First-principles data

Crystal; Symmetry; Case; Functional; Remark; Result; experiment
hexagonal SiSn; P6_3mc; (10-10)-oriented surface, hydrogen-terminated film, 11.0 Å thick; HSE06@PBE; -; IP 4.74 eV; -
lead; -; film, in (0001) orientation,, t ≈ 12 Å, outermost Pb atoms replaced with Cd; DFT (PBEsol); -; N(E) within ~0.2 eV of EF 0.443 states/eV per atom; -
Ag2Ga2TeSe3; Fmm2; -; PBE+D3(BJ); -; theoretical gap between the highest occupied and lowest unoccupied levels 0.063 eV; -
2H-molybdenum ditelluride; -; 2D sheet, 3-layer-thick film; DFT (LDA); -; average electron effective mass 0.48 m0; -
monoclinic Al6As2PSb3; Cm; -; DFT (PBE); -; average electron effective mass 0.12 m0; -
hexagonal boron nitride; P-6m2; 2D sheet, 2-layer-thick film; rSCAN; -; theoretical minimum vertical band gap 5.187 eV; BN (hexagonal (layered), P63/mmc): smallest direct gap 6.42 eV (film, 300 K, photocurrent excitation spectroscopy)
hexagonal molybdenum mononitride; P6_3/mmc; B_i (q = 0) center, supercell size: 32 atoms, chemical potential limit: Mo-rich; DFT (PBE); doubtful: it includes the strain energy of another functional's geometry; defect formation energy 4.85 eV; -
ZrSnSe4; Imma; neutral Se-on-Sn antisite, 24-atom cell; DFT (PBE); -; "average outward breathing displacement of the defect's nearest neighbours -0.083 Å; largest host-atom relaxation distance 0.153 Å"; -
NaHS; -; (100) film, about 11 Å thick (on the ordered crystal's own axes), with K for the outermost Na; DFT (PBEsol); -; theoretical minimum vertical band gap 2.957 eV; -
trigonal Zr2HfCN2; P-3m1; (10-10)-oriented surface, 11.2 Å thin film; DFT (r2SCAN); doubtful: it includes the strain energy of another functional's geometry; surface formation energy 2.79 J m⁻²; -
orthorhombic TiHfN; Cmmm; -; DFT (r2SCAN); -; V/N 13.8 A^3/atom; -
monoclinic SnSi4Ge5; Cm; V_Si (q = 0) center (site 2 of 2), 30 atoms per supercell; DFT (PBEsol); -; "average outward breathing displacement of the defect's nearest neighbours -0.352 Å; largest host-atom relaxation distance 0.657 Å"; -
Sn2PtS3Se3; Cm; sheet, 2 layers; optB86b-vdW; doubtful; IP 5.89 eV; -
monoclinic Sn3SSe5; Cm; -; r²SCAN+rVV10; -; average electron effective mass 0.34 m0; -
monoclinic InAlSc6N8; P2/m; -; DFT (PBE); -; V/N 11.4 A^3/atom; -
cubic cadmium pyrotantalate; Fd-3m; Tl_Cd center, 1 of 8 replaced; SevenNet-l3i5 (machine-learned potential); -; substitution energy E_sub 0.87 eV; -
InAl2PAs2; Imm2; (100) surface, 6.1 Å film; rSCAN; -; electron affinity 4.91 eV; -
WMoS3Se; Cm; sheet, 2 layers; DFT (LDA); doubtful; electron affinity 3.94 eV; -
orthorhombic SnGeSi2O8; Pmmm; -; MACE-MPA-0 (machine-learned potential); -; V/N 9.6 A^3/atom; -
Ga2TeSe; P3m1; -; DFT (LDA); doubtful: it includes the strain energy of another functional's geometry; E_f -0.38 eV per atom; -
trigonal AlIn2NP2; P3m1; -; DFT (PBEsol); without LO-TO splitting; highest Γ-point phonon frequency 511 1/cm; -
TiZrHfSe6; -; 2D sheet; DFT (PBEsol); -; "lattice parameter along the a axis 6.307 Å; out-of-plane distance between the outermost atoms 3.140 Å"; -
NbGe2; P6222; -; MACE-MPA-0 (machine-learned potential); -; V/N 16.3 A^3/atom; -
AuCu3-type Pt3Y; -; Pt_Y (q = 0) center, 32 atoms per supercell; DFT (PBE); doubtful; N(E) within ~0.4 eV of EF 0.765 states/eV per atom; -